Calculated properties

Compound & Symmetry & Case & measured & Functional & Remark & Result \\
\hline
Hf4Nb2CN5 & P3m1 & - & - & DFT (PBE) & doubtful: it includes the strain energy of another functional's geometry & enthalpy of formation -1.40 eV per atom \\
TlAgSe & Pnma & (010) slab, 6.9 Å thick film & - & DFT (LDA) & - & ionization potential 4.93 eV \\
Ba$_{2}$OI$_{2}$ & Ibam & - & - & DFT (PBE) & - & enthalpy of formation -2.32 eV per atom \\
ordered ZnS$_{0.5}$Se$_{0.5}$ & R3m & (11$\bar{2}$0) slab, 3.9 Å thick film & - & MACE-MPA-0 (machine-learned potential) & - & surface formation energy 0.26 J/m^2 \\
As$_{2}$Te$_{3}$ & - & point defect $\mathrm{S_{As}}$ (3-fold site) in a sheet, doped with 8.33% sulfur & - & optB86b-vdW & - & work function 4.78 eV \\
B27 TiSi & - & (001) slab, 9.8 Å thick film & - & PET-OMat-S (machine-learned potential) & - & surface formation energy 2.31 J/m^2 \\
GaAlO$_{3}$ & R$\bar{3}$ & - & - & DFT (PBEsol) & - & average high-frequency dielectric constant 3.772; mean long-wavelength refractive index 1.942; n$_{e}$ − n$_{o}$ -0.013 \\
hexagonal-diamond Ge & - & (11$\bar{2}$0) slab, film thickness: 4.0 Å, termination: H & - & DFT (PBEsol) & - & slab thickness between the outermost non-H nuclei 1.929 Å; shortest distance between non-H atoms 2.426 Å \\
InGaN2 & P3m1 & (11-20) surface, 8.4 Å film & In0.5Ga0.5N (alloy, wurtzite, P63mc): band gap 1.75 eV (film, 295 K, optical absorption) & RPBE & - & calculated direct band gap 0.892 eV \\
AuTlP$_{2}$ & R3m & (11$\bar{2}$0) slab, 8.1 Å thick film & - & DFT (r2SCAN) & doubtful: it includes the strain energy of another functional's geometry & surface formation energy 0.42 J/m^2 \\
LaNi2P2 & I4/mmm & S substituting for P, 5.56% S & - & DFT (r2SCAN) & - & unit-cell parameter a 3.939 Å; unit-cell parameter c 10.16 Å; doped-site bond distance d$_{avg}$, averaged over the 5 nearest neighbours 2.494 Å; relative change in volume per atom 2.132 % \\
SnAgAu$_{2}$ & P$\bar{6}$m2 & - & - & PET-OMat-S (machine-learned potential) & without LO-TO splitting & highest Γ-point phonon frequency 154 1/cm \\
RuNiAgAl2 & I4mm & - & - & PET-OMat-S (machine-learned potential) & - & Hill-averaged shear modulus G$_{H}$ 68.70 GPa; modulus of elasticity (Hill average) 177.4 GPa; elastic modulus C$_{11}$ 222.9 GPa; elastic modulus C$_{12}$ 113.0 GPa; elastic modulus C$_{13}$ 105.9 GPa; elastic modulus C$_{33}$ 187.0 GPa \\
LiAgSnSb2 & P-4m2 & - & - & DFT (PBE) & - & calculated energy band gap 0.00 eV \\
Na2MgSeS & I212121 & - & - & MACE-MPA-0 (machine-learned potential) & - & volume per atom 27.2 A^3/atom \\
Al$_{2}$O$_{3}$ & R$\bar{3}$ & (11$\bar{2}$0) slab, 7.2 Å thick film & - & r2SCAN+D4 & - & ionization potential 7.57 eV \\
TaPO$_{5}$ & P4/nmm & - & TaPO5 (P21/c): volume 14.08 Å³/atom (diffraction) & MACE-MPA-0 (machine-learned potential) & - & volume per atom 12.2 A^3/atom \\
ZnNaSb & P4/nmm & (100) slab, 11.0 Å thick film & - & RPBE & - & ionization potential 3.22 eV \\
MoTaS$_{2}$Se$_{2}$ & P$\bar{6}$m2 & point defect $\mathrm{Fe_{Ta}}$, substitution level 1/4 & - & r2SCAN+rVV10 & doubtful: it includes the strain energy of another functional's geometry & energy of substitution 2.53 eV \\
Fe2CoAu & Pmmm & - & - & DFT (PBE) & - & net magnetization 1.76 Bohr magnetons per atom \\
PdRb$_{2}$C$_{2}$ & P$\bar{3}$m1 & (11$\bar{2}$0) slab, 8.0 Å thick film & - & DFT (PBE) & doubtful: it includes the strain energy of another functional's geometry & surface formation energy 0.38 J/m^2 \\
Pd3In2PCl & R3m & neutral Cl vacancy, 28-atom cell & - & DFT (PBE) & - & mean density of states in a window of roughly ±0.4 eV centred on E$_{F}$ 0.437 states/eV per atom \\
FeGa$_{7}$Se$_{8}$ & Cm & distant pair & - & DFT (PBEsol) & doubtful: the moment doesn't fit the electron count, so bands are partly filled on this k-mesh & net magnetic moment of the simulation cell (spin only) 7.539 μ_B; maximum local spin moment 2.952 μ_B \\
Ga4AlAs4Sb & P1 & neutral Sb-on-Ga antisite (site 1 of 4), 30-atom cell & - & DFT (r2SCAN) & - & calculated widest gap in the density of states around E$_{F}$ 0.408 eV; calculated highest occupied to lowest unoccupied eigenvalue gap 0.408 eV \\